Computed values

[DFT (r2SCAN)] lanthanum mononitride (space group Pnma): volume = 18.7 Å³/atom [experimental value: LaN (Fm-3m): volume 18.62 Å³/atom (diffraction)]
[our DFT code (PBE)] Au/Ag(111) under −2% strain: d-band centre = -3.65 eV, lowest exchange energy with the second layer = -0.06 eV, overpotential of oxygen reduction = 0.841 V, dissolution potential = 1.56 V
[DFT (r2SCAN)] potassium metasilicate (space group Cmcm): formation energy = -2.52 eV/atom [experimental value: K2SiO3 (phase not stated): formation enthalpy -372.5 kcal/mol (298 K, crystalline, from the elements)]
[VASP (PBE-D3)] STF-type SiO2 (345 K, 6 bar), Cl2/N2 mixture with 5% Cl2, desorption pressure 0.02 bar: working capacity = 0.718 mmol/g
[DFT (PBEsol)] cation-initiated InAs on GaInSb2 under +0.25% strain: size of the barrier's strain = 4.01 %
[DFT (r2SCAN)] Rb2SnTeO6 (space group R3): magnetic moment = 0.00 μB/atom
[band alignment in G0W0 (on r2SCAN's bands)] NaAs4O6Br (10-17) (space group R3m): ionisation energy by G0W0 = 7.88 eV, electron affinity by G0W0 at the most stable face = 2.46 eV
[DFT (r2SCAN)] MgAgAs-type YAuPb (100), alternate slab termination: surface energy = 1.23 J/m2
[r2SCAN+rVV10] RaUO4 (space group R-3m): volume = 15.4 Å³/atom
[our DFT code (PBE-D3)] boron compound B(C(F)(F)C(F)(F)F)Cl2 at 100°C: saddle energy on oxide = 0.00 eV, reaction energy on oxide = -0.58 eV, log10 of the selectivity for oxide = -3.96
[r2SCAN+rVV10] LaCoC (space group Cmcm): formation energy = -0.12 eV/atom
[r2SCAN+rVV10] GaVO4 (space group Cmcm): energy above competing phases = -21 meV/atom
[DFT (PBEsol)] mixed P/CN-terminated Ge(111) (P:CN = 2:1): grafting energy = 0.569 eV per site
[G0W0 from r2SCAN] sodium hexafluoroniobate(V) (space group R-3): least direct gap by G0W0 from r2SCAN = 10.43 eV, excess of the least direct gap over the band gap by G0W0 from r2SCAN = 0.00 eV
[DFT (PBE)] W Σ5(210) GB + 2B: boundary energy = -2.88 J/m², work of separation = 5.43 J/m², segregation energy of the least bound solute = -3.28 eV, boundary expansion = 0.647 Å
[DFT (r2SCAN)] PbHg2F6 (space group Immm): volume = 15.1 Å³/atom
[DFT (r2SCAN)] RbYO2 (space group R-3m): calculated band gap = 4.16 eV
[DFT (r2SCAN)] Y5Ni2Si7 (space group Amm2): volume = 19.5 Å³/atom
[DFT (r2SCAN)] TiMo2Si6 (space group C222): formation energy = -0.47 eV/atom
[DFT (PBE)] HgCo2S2 (space group I4/mmm): magnetic moment = 0.20 μB/atom
[VASP (PBE, rigid bands)] H/Ge1Si1/H structure at 1.25E13 electrons/cm²: Stark shift of the gap = 31 meV, capacitance-equivalent thickness = 1.67 nm
[B3LYP-D3(BJ) saddle energies with OrbMol vibrations in transition-state theory] GeH2(OMe)(NH2), 200 °C: log10 of the selectivity for oxide = 7.10
[hybrid DFT (HSE06)] ZnBeTe2 (space group Pna21): calculated least direct gap = 2.75 eV, density = 5.38 g/cm³
[DFT (r2SCAN)] Ni3BeAlSi (space group Cmcm): magnetic moment = 0.00 μB/atom
[r2SCAN+rVV10] Li2Nb8Rh7Pt2 (space group R-3m): density = 10.39 g/cm³, energy above competing phases = 194 meV/atom, cohesive energy = 6.13 eV/atom, states at Fermi level = 0.90 per eV per atom
[VASP (PBEsol with hybrid band edges)] 15% MoSe2-alloyed WSe2:Nb (N_Nb = 10^20.67 cm⁻³, T_growth = 1075 °C, anion share = 0.84): log10 of the holes per cm³ = 20.67, acceptor level = 0.141 eV, log10 of the solubility per cm³ = 20.70, supersaturation = -0.0177 eV
[optB86b-vdW] alpha-plumbic oxide (space group Pbcn): magnetic moment = 0.00 μB/atom
[DFT (PBEsol)] NbCd3 (space group Pm-3m): magnetic moment = 0.00 μB/atom
[DD-RSH-CAM, with the vacuum from r2SCAN+rVV10] K3Ag3As2 (0001) (space group R-3m): ionisation energy by DD-RSH-CAM = 3.15 eV, electron affinity by DD-RSH-CAM = 1.10 eV
[r2SCAN+rVV10] Pb2SnF6 (space group Cmcm): volume = 17.6 Å³/atom
[our DFT code (PBEsol)] Si: silicon with 1 N and 2 O added, and 2 Si removed, in charge state −1, structure e6bea4: energy from the start = -0.40 eV
[DFT (PBE)] CaAu2 (space group Imma), (011) surface: surface energy = 0.59 J/m2